Simulation summary

AgHgGa2O4 in P-6m2; SevenNet-l3i5 (machine-learned potential); formation energy: -1.19 eV per atom
Cd1 Hg1 Mg1 Se4 Zn1 in Pmm2, no. 25, 1 + 1 superlattice; WC; computed band gap: 0.42 eV
tantalum disulfide in R-3m, no. 166; rev-vdW-DF2; density of states within about 0.4 eV of the Fermi level: 0.461 states/eV per atom
O2 Pb1 Sn1 in Pm, no. 6, 1 + 1 superlattice; r2SCAN+rVV10; mean electron effective mass: 0.31 electron masses
Al3 Nb2 Pt3 in Pmmm, no. 47, 1 + 1 superlattice; r2SCAN; formation energy: -0.64 eV per atom
AlB2-type zirconium diboride; HSE06; elastic constant C33: 468.9 GPa; elastic constant C44: 271.2 GPa; Poisson's ratio (Hill average): 0.126; longitudinal speed of sound in a polycrystal: 9.780 km/s; transverse speed of sound in a polycrystal: 6.400 km/s; elastic Debye temperature: 964.2 K [lab value: C33 436 GPa (single crystal, 300 K, rectangular parallelepiped resonance), C44 247.5 GPa (single crystal, 300 K), Poisson's ratio 0.135 (single crystal, 300 K, rectangular parallelepiped resonance), Debye temperature 585 K]
As2 Ta1 W1 in P21/c, no. 14, 2 + 2 superlattice; PET-OMat-S (machine-learned potential); volume: 17.3 Å³ per atom
Te2 Ti1 Zr1 in P-6m2, no. 187, 1 + 1 superlattice; WC; density of states within about 0.4 eV of the Fermi level: 0.389 states/eV per atom
Al1 Ga1 S2 Te1 in Pmm2, no. 25, 2 + 2 superlattice; PBEsol; onset of strong absorption (10 per μm): 2.608 eV; reflectance at 589 nm: 26.02 %; refractive index at 589 nm: 3.083; extinction coefficient at 589 nm: 0.000; refractive index at 193 nm: 2.054; extinction coefficient at 193 nm: 1.899
Ni2GaSnAl in P2/m, 1 + 1 superlattice; r2SCAN+rVV10; density of states within about 0.4 eV of the Fermi level: 0.232 states/eV per atom
Ir4 Rh1 in I4/m, no. 87; r2SCAN; lattice constant a: 6.076 Å; lattice constant c: 3.840 Å; density: 20.42 g/cm³; mean distance to the nearest neighbour: 2.713 Å; mean distance from Ir to its 12 nearest neighbours: 2.717 Å
Nb2NiPt in Pmm2, 1 + 1 superlattice; r2SCAN; mean distance from Ni to its 12 nearest neighbours: 2.776 Å